Computed values

Calculations on CaTi₂Ir₂ (I4/mmm) (under an applied pressure of 2.5 GPa) with r2SCAN+SOC yield a volume of 19.0 Å³/atom.
With r2SCAN+rVV10, we obtain for Y₄FeRuNi₂ (I4/mmm) (biaxially strained by -0.75% in the (110) plane) a volume of 18.6 Å³/atom.
With hybrid DFT (HSE06), we obtain for Cr₄Te₅Se₃ (R3) a volume of 23.0 Å³/atom.
Calculations on Sc₂In₃Ga₃N₈ (P3m1) with DFT (r2SCAN) yield a volume of 13.7 Å³/atom.
With mBEEF, we obtain for ScNiCuAl (F-43m) a volume of 14.1 Å³/atom.
Calculations on AuIrSe₂ (R3̄m) with DFT (PBEsol) yield a volume of 21.9 Å³/atom.
Calculations on YAlN2 (P3m1) (+3% uniaxial strain along [1-100]) with PET-OMat-S (machine-learned potential) yield a volume of 14.6 Å³/atom.
Calculations on Al₂PSb (P4̄m2) (biaxially strained by -2% in the (110) plane) with MACE-MPA-0 (machine-learned potential) yield a volume of 24.3 Å³/atom.
Calculations on LaYCo (Immm) with PET-OMat-S (machine-learned potential) yield a volume of 26.2 Å³/atom.
With optB86b-vdW, we obtain for Al₃BN₂P₂ (P3m1) a volume of 13.2 Å³/atom.
Calculations on BaPt2 (Fd-3m) with DFT (PBEsol) yield a volume of 20.5 Å³/atom.
With CHGNet 0.3.0+D3(BJ) (machine-learned potential), we obtain for ScAlN2 (R-3m) (at 4 GPa) a volume of 9.4 Å³/atom.
Calculations on BaGaAlSe4 (P4/nbm) with PET-OMat-S (machine-learned potential) yield a volume of 30.3 Å³/atom.
Calculations on WPtCd (P4/nmm) (biaxially strained by -3% in the (001) plane) with MACE-MPA-0 (machine-learned potential) yield a volume of 16.6 Å³/atom.
With DFT (PBEsol), we obtain for InAl₃P₂As₂ (Amm2) (under uniaxial strain of +2.4% in the [100] direction) a volume of 23.1 Å³/atom.
Calculations on Ca₆HfSe₈ (Fm3̄m) with optB88-vdW yield a volume of 27.1 Å³/atom.
With DFT-LDA, we obtain for TaVPd₂Al₂ (P4̄m2) a volume of 16.7 Å³/atom.
With r2SCAN+SOC, we obtain for Sn₂PbSi (P3m1) a volume of 32.4 Å³/atom.
With MACE-MPA-0 (machine-learned potential), we obtain for Hg₅S₄Se (R3m) a volume of 27.9 Å³/atom.
With WC, we obtain for NaAg₂InCl₆ (R3) (biaxially strained by -4.5% in the (0001) plane) a volume of 23.1 Å³/atom.
With revTPSS, we obtain for ZrTaMo2 (Fm-3m) a volume of 17.2 Å³/atom.
With SOGGA11, we obtain for Zn₃SSe₂ (Cmc2₁) a volume of 22.9 Å³/atom.
With HISS+SOC, we obtain for Zn₂Ge₂P₃Sb (C2) a volume of 21.6 Å³/atom.
With DFT (PBEsol), we obtain for Mg₃Zn₃GeSe₈ (C2/m) a volume of 20.4 Å³/atom.
With DFT-LDA, we obtain for Mg₃Ca (Pm3̄m) a volume of 25.2 Å³/atom.
With rev-vdW-DF2, we obtain for Li₂InGaSe₄ (I4̄) (under uniaxial strain of +1% in the [001] direction) a volume of 25.0 Å³/atom.
Calculations on MnPb (P2₁3) with DFT (PBEsol) yield a volume of 19.4 Å³/atom.
With EAM (force field), we obtain for AlNi (Cmmm) a volume of 16.3 Å³/atom. When AlNi (Pm-3m) is measured, the volume is 11.96 Å³/atom (diffraction).
Calculations on Ta₂CrIr (P4/mmm) (under an applied pressure of 8 GPa) with DFT (PBEsol) yield a volume of 14.7 Å³/atom.
With DFT-LDA, we obtain for Cu₂TlBSe₄ (I4̄) a volume of 19.9 Å³/atom.
Calculations on CuZn2Ga (Pmm2) with OFR2 yield a volume of 13.7 Å³/atom.
Calculations on Ti₂NiPtGe₂ (P4̄m2) with PET-OMAD-S (machine-learned potential) yield a volume of 16.0 Å³/atom.